{"formula": "titanium ditelluride (TiTe2)", "sg": "Pa-3, no. 205", "xc": "r2SCAN meta-GGA", "calculated band gap [eV]": 0.00, "lab value": "TiTe2 (P-3m1): band gap 0 eV (metallic, no gap)"}
{"formula": "zinc-blende aluminum phosphide", "xc": "GW (G0W0@LDA)", "calculated band gap [eV]": 2.45, "lab value": "band gap 2.45 eV (zincblende, 298 K, indirect)"}
{"formula": "FeTiLa2O6", "sg": "P4/mmm, no. 123", "xc": "LDA+U", "calculated band gap [eV]": 0.00}
{"formula": "C-type lutetium pyrosilicate", "case": "+2.4% uniaxial strain parallel to [100]", "xc": "PBE0@PBE", "calculated band gap [eV]": 7.22, "lab value": "unstrained Lu2Si2O7 (C2/m): optical gap 7.15 eV (10 K, exciton peak in synchrotron VUV luminescence excitation)"}
{"formula": "AlGa2P3", "sg": "Imm2, no. 44", "xc": "HSE06@PBE", "calculated band gap [eV]": 2.33}
{"formula": "InB3N3As", "sg": "Pmm2, no. 25", "case": "under 2 GPa", "xc": "r2SCAN+rVV10", "calculated band gap [eV]": 0.00}
{"formula": "PbCa2BaO", "sg": "P4/mmm, no. 123", "xc": "DFT (PBE)", "calculated band gap [eV]": 0.00}
{"formula": "Mg6S3Se2Te", "sg": "P3m1, no. 156", "xc": "HSE03", "calculated band gap [eV]": 2.01}
{"formula": "NiPd", "sg": "P-6m2, no. 187", "case": "biaxially strained by -0.75% in the (10-10) plane", "xc": "DFT (PBE)", "calculated band gap [eV]": 0.00}
{"formula": "Zr3Ta3Sb2", "sg": "Pmm2, no. 25", "case": "fixed Ta3Nb3Sb2 cell", "xc": "DFT (PBE)", "calculated band gap [eV]": 0.00}
{"formula": "TiSiC2", "sg": "P3m1, no. 156", "case": "biaxially strained by -2% in the (0001) plane", "xc": "PBE0", "calculated band gap [eV]": 2.18}
{"formula": "SnCu2Te3", "sg": "Cc, no. 9", "xc": "revTPSS", "calculated band gap [eV]": 0.00}
{"formula": "TaNbN2", "sg": "Imm2", "case": "Imm2 order with 58% unlike pairs", "xc": "LAK", "calculated band gap [eV]": 0.00}
{"formula": "AlInCdO4", "sg": "R3m, no. 160", "case": "fixed MgInAlO4 cell", "xc": "r2SCAN meta-GGA", "calculated band gap [eV]": 2.15}
{"formula": "HYO2", "sg": "Pmn2_1, no. 31", "xc": "r2SCAN meta-GGA", "calculated band gap [eV]": 5.43}
{"formula": "RhRu11", "sg": "Amm2, no. 38", "xc": "r2SCAN meta-GGA", "calculated band gap [eV]": 0.00}
{"formula": "lanthanum yttrium oxide (LaYO3)", "sg": "P3m1, no. 156", "case": "biaxially strained by +1.2% in the (0001) plane", "xc": "TPSS", "calculated band gap [eV]": 4.14}
{"formula": "antifluorite lithium telluride", "sg": "Fm-3m, no. 225", "xc": "GW (G0W0@PBE)", "calculated band gap [eV]": 3.78}
{"formula": "hafnium germanate (HfGeO4)", "sg": "P4/nbm, no. 125", "xc": "HSE06 hybrid DFT", "calculated band gap [eV]": 5.85}
{"formula": "SiWO5", "sg": "I4mm, no. 107", "case": "under 20 GPa", "xc": "DFT (PBE)", "calculated band gap [eV]": 1.75}
{"formula": "La3Tl", "sg": "Pm-3m", "case": "+1% biaxial strain in the (001) plane", "xc": "LDA+SOC", "calculated band gap [eV]": 0.00, "lab value": "unstrained La3Tl (L1_2, AuCu3 type, Pm-3m): band gap 0 eV (a metal, no gap)"}
{"formula": "Ga2InP3", "sg": "P3m1", "case": "-2.25% biaxial strain in the (0001) plane", "xc": "optB88-vdW", "calculated band gap [eV]": 0.92}
{"formula": "Cd2OS", "sg": "P3m1, no. 156", "case": "biaxially strained by +2.4% in the (0001) plane", "xc": "DFT (PBEsol)", "calculated band gap [eV]": 0.00}
{"formula": "BaSr2P2O8", "sg": "R-3m", "xc": "DFT (PBE)", "calculated band gap [eV]": 5.29}